## Mn3Pt (P-4m2)
MACE-MPA-0 (machine-learned potential) results
remark: doubtful
V/N: 13 Å³ per atom
experiment: Mn3Pt (Pm-3m): volume = 14.08 Å³/atom (diffraction)